NiO8ICl in R3, No. 146 by PBE0 => computed band gap 4.6 eV
tin hafnium oxide (SnHfO4) in Cmmm, No. 65, (100) face, 6.8 Å thick layer by LDA => computed band gap 1.8 eV
3R-LaCuO2, (11-20) face, 9.6 Å thick layer by HSE06 => computed band gap 3.3 eV
InCl in Cmcm, (001) surface, 11.2 Å film by HSE06@PBE => computed band gap 2.4 eV
CuPt-ordered GaAlAs2, (11-20) face, 8.1 Å thick layer by HSE06@PBE => computed band gap 1.7 eV
vanadium carbide (VC), (001)-oriented film, ca. 8 Å thick, outermost vanadium exchanged for titanium by rev-vdW-DF2 => computed band gap 0.0 eV
rock-salt CdS in Fm-3m by GW (G0W0@PBE) => computed band gap 0.8 eV [experiment: CdS (phase not stated): band gap 2.43 eV (298 K, direct, bulk value)]
cadmium zinc oxide (Cd3ZnO4) in C2/m, No. 12 by PBE => computed band gap 0.0 eV [experiment: Cd3ZnO4 (alloy, Fm-3m): optical gap 2.8 eV]
C11b Hf2Cu by PBE => computed band gap 0.0 eV
rhombohedral WS2, two-dimensional structure, 2L by LDA => computed band gap 1.3 eV [experiment: WS2 (R3m): optical gap 1.95 eV (film, 1 layer, 295 K, micro-photoluminescence peak)]
alpha-quartz SiO2, (0001) face, 5.5 Å thick layer by PBE => computed band gap 3.4 eV [experiment: bulk SiO2 (P3221): optical gap 9.65 eV (low-loss EELS onset)]
Ca2P in R-3m, (11-20) surface, 14.6 Å film by r2SCAN => computed band gap 0.0 eV
PbFCl-type PbFI by PBEsol => computed band gap 1.7 eV
LiCa4B3N6 in Im-3m by HSE06@PBE => computed band gap 3.4 eV
cadmium chloride (CdCl2) in R-3m, No. 166, two-dimensional structure, 2L by revPBE+D3(BJ) => computed band gap 3.9 eV [experiment: bulk CdCl2 (R-3m): band gap 6.4 eV (single crystal, near-normal-incidence reflectance)]
K4Mg4Sb3As in I4mm, No. 107 by HSE06 => computed band gap 2.0 eV
lithium bismuth oxide (LiBiO3) in R-3c, No. 167, (11-20) face, 10.9 Å thick layer by HSE06@PBE => computed band gap 1.1 eV [experiment: bulk LiBiO3 (Pccn): band gap 1.63 eV]
In2TeSe in Cm, sheet, 2 layers by rev-vdW-DF2 => computed band gap 0.8 eV
AlGa3B4N4As4 in P-6m2, No. 187 by mBJ => computed band gap 0.3 eV
indium aluminum nitride (InAl3N4) in P3m1, No. 156, (11-20) face, 8.0 Å thick layer by HSEsol => computed band gap 2.5 eV
SnGeO4 in Cmmm, No. 65 by PBE => computed band gap 0.8 eV
hafnium nitride (HfN) in P63/mmc, No. 194 by PW91 => computed band gap 0.0 eV [experiment: HfN (Fm-3m): band gap 0 eV (a metal, no gap)]
magnesium tin nitride (MgSnN2) in R3m, No. 160, (11-20) face, 6.8 Å thick layer by HSE06 => computed band gap 1.4 eV [experiment: bulk MgSnN2 (alloy, Fm-3m): band gap 2.3 eV]
tantalum niobium oxide (TaNbO5) in P21/m, No. 11, (010) face, 9.6 Å thick layer by PBE => computed band gap 2.1 eV